Simulation summary

the rocksalt magnesium monosulfide(001) surface in Fm-3m (15.7 Å slab) was studied in LDA (VWN) (remark: doubtful: it includes the strain energy of another functional's geometry), where its surface energy equals 0.60 J/m².
Sn substituting for Al (site 1 of 2) in GaAl2Sb3 in P3m1 (1 in 8) was studied in r²SCAN, where its lattice constant a equals 4.407 Å, its lattice constant c equals 10.74 Å, its mean distance from the doped site to its 4 nearest neighbours equals 2.852 Å and its change in volume per atom equals 2.634 %.
A neutral Li self-interstitial in hexagonal dilithium peroxide (32-atom supercell) was studied in GGA-PBE, where its largest shift of a host atom equals 0.981 Å.
An atomically thin sheet of W2MoS3Se3 was studied in BLYP (remark: doubtful), where its ionization energy equals 5.57 eV.
Within PET-MAD-S 1.6 (machine-learned potential), SnGeBi3SbTe8 in Cm (remark: doubtful: it includes the strain energy of another functional's geometry) is found to have a formation energy of -0.20 eV per atom.
Hf substituting for Zr (site 3 of 3) in ZrTiN2 in P2/m (12.5% Hf) was studied in RPBE, where its density of states within about 0.4 eV of the Fermi level equals 0.369 states/eV per atom.
P substituting for O in rutile SnO2 in P42/mnm (1 in 16) was studied in GGA-PBEsol, where its lattice constant a equals 4.878 Å, its lattice constant c equals 3.269 Å, its mean distance from the doped site to its 3 nearest neighbours equals 2.384 Å and its change in volume per atom equals 6.102 %.
the Al3In3P3Sb2As(10-10) surface in P31m (6.3 Å slab) was studied in GGA-PBE, where its mean distance to the nearest neighbour equals 2.498 Å, its distance between the film's outermost nuclei equals 5.197 Å and its shortest distance between two atoms equals 2.347 Å.
Within PBE+D3, a neutral vacant Si site (site 3 of 4) in SnSi4C5 in P3m1 (30 atoms per supercell, pure elements as reference) (remark: doubtful: it includes the strain energy of another functional's geometry) is found to have a formation energy of 7.39 eV.
A neutral vacant Sn site in A15 niobium stannide in Pm-3n (32-atom supercell) was studied in r²SCAN, where its density of states within about 0.4 eV of the Fermi level equals 1.079 states/eV per atom.
Within PBE+D3(BJ), an atomically thin sheet of GaInS2 in P-3m1 (layer count 3) (remark: doubtful) is found to have an electron affinity of 4.44 eV.
ZrHfLa2O7 in Imma was studied in revPBE (remark: doubtful: it includes the strain energy of another functional's geometry), where its energy of mixing from La2Zr2O7 and La2Hf2O7 in the Fd-3m structure equals 0.189 meV/atom.
Within HSEsol, a (100) slab of zirconium orthogermanate (ZrGeO4) in I-4m2 (7.7 Å slab) is found to have a theoretical smallest direct gap of 4.594 eV.
A neutral Ga self-interstitial in Ga2TeS in P-6m2 (+1.5% biaxial strain in the (0001) plane of the ordered structure, 32-atom supercell) was studied in PBE+D3(BJ), where its largest shift of a host atom equals 0.242 Å.
A (110) slab of calcium metavanadate (CaV2O6) in C2/m (3.4 Å slab) was studied in GGA-PBEsol, where its electron affinity equals 4.50 eV.
BiSbSe3 in Cc was studied in GGA-PBEsol, where its volume equals 26.9 Å³ per atom.
Within SCAN, TaNbCo4 in F-43m is found to have a density of states within about 0.4 eV of the Fermi level of 0.914 states/eV per atom and a largest spin moment on one atom of 1.377 μB.
The (101) surface of CuO in P42/mmc (7.7 Å film) was studied in GGA-PBE, where its mean distance to the nearest neighbour equals 1.882 Å, its distance between the film's outermost nuclei equals 6.184 Å and its shortest distance between two atoms equals 1.843 Å.
Cu2InAlO4 in P-3m1 was studied in MACE-MPA-0+D3(BJ) (machine-learned potential) (remark: without LO-TO splitting), where its highest zone-center phonon equals 732 cm⁻¹.
Within GGA-PBE, the Ni2Fe3(0001) surface in R-3m (8.2 Å slab) is found to have a density of states within about 0.2 eV of the Fermi level of 1.388 states/eV per atom, a spin polarisation near the Fermi level of -67.46 % and a largest spin moment on one atom of 3.030 μB.
Within HSEsol, the (11-20) surface of MgZn3O4 in R3m (4.8 Å film) is found to have a theoretical band gap of 3.39 eV. When MgZn3O4 (alloy, P63mc) is measured, the band gap is 3.83 eV (film, optical absorption).
Within GGA-PBEsol, the GaAuO3(010) surface in Cc (18.8 Å slab) is found to have an electron affinity of 4.98 eV.
TaTiSiGe in Pmn2_1 was studied in revPBE (remark: doubtful: it includes the strain energy of another functional's geometry), where its formation energy equals -0.31 eV per atom.
TaNb3O10 in Pm was studied in DFT-LDA, where its density equals 4.410 g/cm³, its mean distance to the nearest neighbour equals 1.842 Å, its lattice constant a equals 5.594 Å, its lattice constant b equals 3.514 Å, its lattice constant c equals 11.87 Å and its β of the conventional cell equals 90.02 °.